Calculated properties

DD-PBE0 predicts that TaSc3O7 [No. 20] has a calculated minimum direct band gap of 5.574 eV.
r²SCAN+SOC gives IrMo5 [No. 65] a DOS within ~0.2 eV of EF of 1.038 states/eV per atom.
evGW0@r²SCAN gives tetragonal double perovskite barium yttrium tantalate a calculated minimum direct band gap of 5.491 eV. In experiments on Ba2YTaO6 (Fm-3m), the band gap is 4.6 eV (powder, diffuse reflectance).
DFT (r2SCAN) predicts that Zn7MgS4O4 [No. 8] has a density of 4.543 g/cm3, a ⟨dNN⟩ of 2.069 Å, an a-axis lattice constant of 12.08 Å, a unit-cell edge length b of 7.082 Å, a c lattice constant of 5.762 Å and a lattice angle β of the conventional cell of 90.46 deg.
DFT-PBEsol predicts that Al2CuAg [No. 139] (fixed AgCuZn2 cell) has an ab-plane electron-phonon resistivity at 300 K of 8.147 μΩ cm, a phonon-limited resistivity along the c axis at 300 K of 7.530 μΩ cm, an e-ph coupling constant of 0.399 and a mean free path le of conduction electrons at 300 K of 11.35 nm.
GW (G₀W₀@HSE06) predicts that cubic perovskite yttrium orthoaluminate [No. 221] has a calculated minimum direct band gap of 5.905 eV.
AM05 predicts that GaNiW [No. 189] has a DOS within ~0.2 eV of EF of 1.084 states/eV per atom.
HISS gives Hf3Zr2S6Se4 [P3m1] (at 0.5 GPa) a calculated band gap Eg of 1.17 eV.